Calculations on BaAuZn₂ (#160) (in the BaCuZn₂ lattice) with r²SCAN+SOC yield a N(E) within ~0.2 eV of EF of 0.500 states/eV per atom and a mean Fermi velocity ⟨vF⟩ of 5.924 10⁵ m/s.

Experiment gives unstrained V3Ge (Pm-3n) a volume of 13.61 Å³/atom (diffraction). With r²SCAN+rVV10, we obtain for A15 V₃Ge (#223) (uniaxial strain ε = -2.4% along [110]) a volume of 13.1 A^3/atom.

Calculations on AlP (P42/mnm) with AM05 (remark: doubtful: it includes the strain energy of another functional's geometry) yield a relative energy vs. the sphalerite-type polymorph of 64.01 meV per atom.

Calculations on In₄NP₂As (#6) with PBEsol yield a lowest ω_opt(Γ) (< 0 if imaginary) of 42.35 cm^-1.

With AM05, we obtain for LiInSeS (#24) a volume of 24.5 A^3/atom.

With AM05, we obtain for BaAg2Ga (R-3m) a volume of 26.0 A^3/atom.

With r2SCAN, we obtain for Ag₃As₁₁ (#8) (biaxial ε∥ = -1%, (001) plane) (remark: without LO-TO splitting) a maximum zone-center phonon frequency (no LO-TO splitting) of 273 cm^-1.

With HSEsol, we obtain for IrCuAl₂ (#123) a N(E) within ~0.2 eV of EF of 0.184 states/eV per atom and a mean Fermi velocity ⟨vF⟩ of 9.450 10⁵ m/s.